N12 run on Mn3Sn2 (Pnma) finished: density of states within about 0.4 eV of the Fermi level = 1.036 states/eV per atom, spin polarisation near the Fermi level = -3.25 %, largest spin moment on one atom = 2.217 μB [experimental value: ordered moment = 2.3 μB (powder, for Mn, neutron diffraction at low temperature)]
HSE06 run on Al2B6N5P3 (P3m1), +1% uniaxial strain along [1-100] finished: calculated smallest direct gap = 1.805 eV, median energy of the optical transitions = 8.458 eV
mTASK run on Sb2AlPAs2 (P3m1), at 3 GPa finished: density of states within about 0.4 eV of the Fermi level = 0.139 states/eV per atom
SevenNet-0 (machine-learned potential) run on Fe6Pt5Ni (Immm) finished: bulk modulus = 131 GPa
PBEsol+SOC run on Fe7Pd2 (P-3m1) finished: net moment = 2.17 μB per atom
PBEsol run on Cs2PbCrCl6 (Fm-3m), spins alternating (101) planes finished: volume = 29.2 Å³ per atom
SCAN run on Na2AlH5 (P4/mmm) finished: volume = 11.9 Å³ per atom
v2-sregTM run on PdNi2Zn (P4/mmm) finished: net moment = 0.31 μB per atom